| crystal | space group | system | lab value | theory | remark | result |
|---|---|---|---|---|---|---|
| m-LaNbO$_{4}$ | - | +2% equibiaxial strain in (010) | unstrained LaNbO4 (monoclinic fergusonite, C2/c): band gap 4.35 eV (powder, UV-vis diffuse reflectance) | LMBJ | - | theoretical E$_{g}$^dir 4.620 eV |
| trigonal Mg$_{3}$Pd$_{4}$In$_{2}$ | P$\bar{3}$m1 | - | - | PBEsol | - | bulk modulus B 108 GPa |
| rhombohedral LuInSe$_{2}$ | R3m | +0.5% equibiaxial strain in (0001) | - | PET-MAD-S 1.6 (machine-learned potential) | - | lowest ω$_{opt}$(Γ) (< 0 if imaginary) 42.35 cm^-1 |
| delafossite AgInO$_{2}$ | - | -1.2% uniaxial strain parallel to [1$\bar{1}$00] | - | HSE06 | - | lowest ω$_{opt}$(Γ) (< 0 if imaginary) 81.22 cm^-1 |
| BaAu3Si | I4mm | - | - | OFR2 | - | E$_{f}$ -0.56 eV atom⁻¹ |
| LiSr2AgO4 | P4/mmm | - | - | MACE-MPA-0+D3(BJ) (machine-learned potential) | - | E$_{f}$ -2.02 eV atom⁻¹ |
| ZrSeHCl | R3m | - | - | r²SCAN+D3(BJ) | - | max. Γ phonon freq. (computed cell) 1316 cm^-1 |
| Ca2Cu2AsSb | P-6m2 | -2.4% biaxial strain in the (10-10) plane | - | r²SCAN | without LO-TO splitting | highest optical phonon frequency at Γ 249 cm^-1 |